crystal & space group & experiment & theory & calculated band gap E$_g$ [eV] \\
\hline
α-ZrNCl & - & ZrNCl (R-3m): band gap = 3.0 eV & r²SCAN & 2.23 \\
AgScS$_2$ & #164 & - & G0W0 with spin-orbit coupling & 2.05 \\
YTiTaO$_6$ & #8 & - & r2SCANh & 5.04 \\
RbK2InBi2 & Ibam & - & HSE06 & 0.59 \\
BeB$_2$O$_4$ & #2 & - & HSE06 & 9.45 \\
C$_4$H$_{11}$NBr$_2$ & #62 & - & DD-RSH-CAM with spin-orbit coupling & 7.50 \\
TlPb$_6$NiSbSi$_6$O$_{21}$ & #148 & - & HSE06 & 3.63 \\
WOs2Ir & Cmcm & - & HSE06 & 0.00 \\
PbTeO$_3$ & #14 & - & G0W0 with spin-orbit coupling & 4.54 \\
Ga$_2$GeO$_5$ & #2 & - & HSE06 & 4.61 \\
GaPHI & P3m1 & - & r2SCAN+rVV10 & 0.81 \\
ScAlO3 perovskite & Pnma & - & DD-r2SCANH & 7.66 \\
Sc$_2$HfS$_5$ & #12 & - & HSE06 & 1.90 \\
Mg$_2$ZnSe$_2$S & #36 & - & HSE06 & 3.50 \\
LiBaYMg$_2$Ag$_2$Sb$_4$ & #11 & - & r²SCAN & 0.27 \\
NaCuAl$_2$Te$_4$ & #121 & - & DD-r2SCANH with spin-orbit coupling & 1.80 \\
La$_3$SbO$_3$ & #15 & - & HSE06 & 0.33 \\
Ba$_4$SrCo$_2$N$_4$ & #14 & - & HSE06 & 0.91 \\
calcite-type ScBO3 & R-3c & - & DD-RSH-CAM & 8.41 \\
As2S3 & C2/c & As2S3 (amorphous): optical gap = 2.35 eV & DD-r2SCANH with spin-orbit coupling & 2.69 \\
CaCl2-type CaBr$_2$ & - & - & HSE06 & 5.83 \\
Zr(TeO3)2 & P21/c & - & DD-r2SCANH with spin-orbit coupling & 5.94 \\
Ba$_2$Fe$_4$OS$_5$ & #4 & - & r²SCAN & 1.09 \\
K$_4$GeTe$_4$ & #218 & - & HSE06 & 2.48 \\